Simulation summary

Compound	Space group	System	experiment	Method	Remark	Result
gallium aluminum nitride GaAl2N3	Immm, #71	at 4 GPa	GaAl2N3 (alloy, P63mc): band gap 4.87 eV (film, optical transmittance and reflectance)	r²SCAN+D3(BJ)	-	calculated band gap 3.52 eV
SrRuIrS6	P312	-	-	PBEsol+SOC	-	density of states within about 0.2 eV of the Fermi level 0.553 states/eV per atom
hafnium zinc nitride Hf2ZnN	P6_3/mmc, #194	-	-	r2SCAN meta-GGA	without LO-TO splitting	highest zone-center phonon 542 cm-1
BaLuO6I	P312, #149	biaxially strained by +3% in the (0001) plane	-	r2SCAN meta-GGA	-	lowest optical phonon at the zone centre (negative if imaginary) 80.10 cm⁻¹
Nb3Ru intermetallic	Pm-3n, #223	-	-	DFT (PBEsol)	-	formation energy -0.20 eV/atom
TiNbSi2As2	P4mm, #99	-	-	r2SCAN meta-GGA	-	lattice constant a 3.483 Å; lattice constant c 7.881 Å; density 6.025 g/cm³; mean distance to the nearest neighbour 2.598 Å
γ-titanium aluminide	P4/mmm, #123	uniaxial strain ε = -3% along [001]	unstrained TiAl (phase not stated): band gap 0 eV (metallic, no gap)	HISS	-	calculated band gap 0.00 eV
Li2ReCl6	R-3	-	-	DD-r²SCANH	-	largest spin moment on one atom 2.191 μB
indium telluride In2Te	P-3m1, #164	-	-	HSEsol+SOC	-	lowest optical phonon at the zone centre (negative if imaginary) 71.28 cm⁻¹
lithium tantalum selenide LiTaSe3	R3c, #161	-	-	MACE-MPA-0 (machine-learned potential)	-	volume 22.4 Å³/atom
lead cadmium sulfide PbCd2S3	Imm2, #44	-	-	DFT (PBEsol)	-	formation energy -0.51 eV/atom
Ag3In2GaS6	C2/m	-	-	r2SCAN meta-GGA	-	volume 22.8 Å³/atom
Sc3PtIn2 intermetallic	P4/mmm, #123	-	-	MACE-MPA-0 (machine-learned potential)	-	elastic constant C44 51.86 GPa; Poisson's ratio (Hill average) 0.319; longitudinal speed of sound in a polycrystal 3.882 km/s; transverse speed of sound in a polycrystal 2.003 km/s; elastic Debye temperature 241.3 K
CuGaSn intermetallic	P4/nmm, #129	-	-	DFT-LDA	-	formation energy 0.00 eV/atom
Ga7P6Sb	R3m, #160	-	-	DFT (PBEsol)	-	volume 21.2 Å³/atom
Cs2RuBrCl5	I4mm, #107	-	-	r2SCAN meta-GGA	-	largest spin moment on one atom 1.434 μB
magnesium zinc oxide MgZn4O5	R3m, #160	-	-	r2SCAN meta-GGA	without LO-TO splitting	highest zone-center phonon 624 cm-1
1T-HfSe2	P-3m1	-0.5% uniaxial strain along [0001]	unstrained HfSe2 (C6, P-3m1): a = 3.733, c = 6.146 Å; unstrained HfSe2 (P-3m1): density 7.46 g/cm³	r²SCAN+D3(BJ)	-	lattice constant a 3.745 Å; lattice constant c 6.168 Å; density 7.458 g/cm³; mean distance to the nearest neighbour 2.662 Å; shortest distance from Hf to its first shell of neighbours 2.662 Å; longest distance from Hf to its first shell of neighbours 2.662 Å
MgGa2Se3Te	P1	+1.5% uniaxial strain along [010], other dimensions held	-	HSE06 hybrid DFT	-	calculated smallest direct gap 2.532 eV
SrPt2Au3 intermetallic	P6/mmm, #191	-	-	r2SCAN meta-GGA	-	lowest optical phonon at the zone centre (negative if imaginary) 45.91 cm⁻¹
rutile ruthenium dioxide	-	uniaxial strain ε = +0.5% along [100]	unstrained RuO2 (P42/mnm): resistivity 36.1 μΩ cm (single crystal, 300 K)	r2SCAN meta-GGA	-	resistivity at 300 K 32.2 μΩ cm
Hf4ZnInN2	P-6m2	-	-	r2SCAN meta-GGA	-	resistivity from phonons at 300 K (in the basal plane) 43.15 μΩ cm; resistivity from phonons at 300 K (along c) 66.64 μΩ cm; electron-phonon coupling constant λ 0.454; electrons' mean free path at 300 K 5.475 nm
HfZr3W4N4	I4mm	-	-	r²SCAN+SOC	-	volume 13.5 Å³/atom
MgZrRuAu intermetallic	P4mm, #99	-	-	r2SCAN meta-GGA	-	volume 17.6 Å³/atom